{"formula": "Nb1 O5 Ta1", "sg": "I4mm, no. 107", "xc": "HSE06@PBE", "calculated electronic band gap [eV]": 3.2}
{"formula": "rokühnite (H4FeO2Cl2)", "case": "+1.5% equibiaxial strain in (010), other strain components zero", "xc": "GGA-PBEsol", "calculated electronic band gap [eV]": 0.0}
{"formula": "O1 Pb6 Te5", "sg": "C2/m, no. 12", "xc": "PBE0@PBE", "calculated electronic band gap [eV]": 1.5}
{"formula": "Cd1 Mg1 O4 Zn2", "sg": "Pm, no. 6", "xc": "HSE06@PBE", "calculated electronic band gap [eV]": 2.3}
{"formula": "Mn5 Nb5 Si6", "sg": "P31m, no. 157", "xc": "GGA-PBE", "calculated electronic band gap [eV]": 0.0}
{"formula": "Hg1 O4 S1", "sg": "F-43m, no. 216", "xc": "r2SCANh", "calculated electronic band gap [eV]": 3.0, "observed": "Hg1 O4 S1 (Pmn21): band gap 4.13 eV (298 K, UV-Vis-NIR transmittance)"}
{"formula": "Ag2CuSn", "sg": "P3m1", "xc": "vdW-DF-C09", "calculated electronic band gap [eV]": 0.0}
{"formula": "Pt1 Se2 Te2 V1", "sg": "P2/m, no. 10", "xc": "vdW-DF2", "calculated electronic band gap [eV]": 0.0}
{"formula": "V2TaNbO8", "sg": "C2/m", "case": "+3% biaxial strain in the (100) plane", "xc": "GGA-PBEsol", "calculated electronic band gap [eV]": 0.0}
{"formula": "O6 Sn1 Sr2 Ti1", "sg": "Fm-3m, no. 225", "case": "+1% equibiaxial strain in (110)", "xc": "PBE0", "remark": "doubtful: the k-points may have missed a band edge, or a crossing of bands", "calculated electronic band gap [eV]": 5.4}
{"formula": "GeSiO4", "sg": "Cmmm", "case": "+1.5% biaxial strain in the (001) plane, other dimensions held", "xc": "PBE0@PBE", "calculated electronic band gap [eV]": 4.9}
{"formula": "Ge1 Si1", "sg": "R3m, no. 160", "case": "+1% equibiaxial strain in (0001), other strain components zero", "xc": "GGA-PBE", "calculated electronic band gap [eV]": 0.3, "observed": "Si0.5Ge0.5 (alloy, amorphous): optical gap 1.45 eV (film, hydrogenated a-Si,Ge:H, about 50 at.% Ge, glow discharge, Tauc plot)"}
{"formula": "Si3Sn", "sg": "P-4m2", "xc": "HSE03", "calculated electronic band gap [eV]": 0.6}
{"formula": "Al1 Ca1 La1 O4", "sg": "I4mm, no. 107", "case": "+3% equibiaxial strain in (110)", "xc": "PBE0@PBE", "calculated electronic band gap [eV]": 5.5}
{"formula": "monteponite (CdO)", "xc": "HSE03", "calculated electronic band gap [eV]": 0.7, "observed": "band gap 0.84 eV (100 K, thermoreflectance)"}
{"formula": "Mg7 Ti1", "sg": "P-6m2, no. 187", "case": "+0.75% equibiaxial strain in (0001)", "xc": "AM05", "calculated electronic band gap [eV]": 0.0}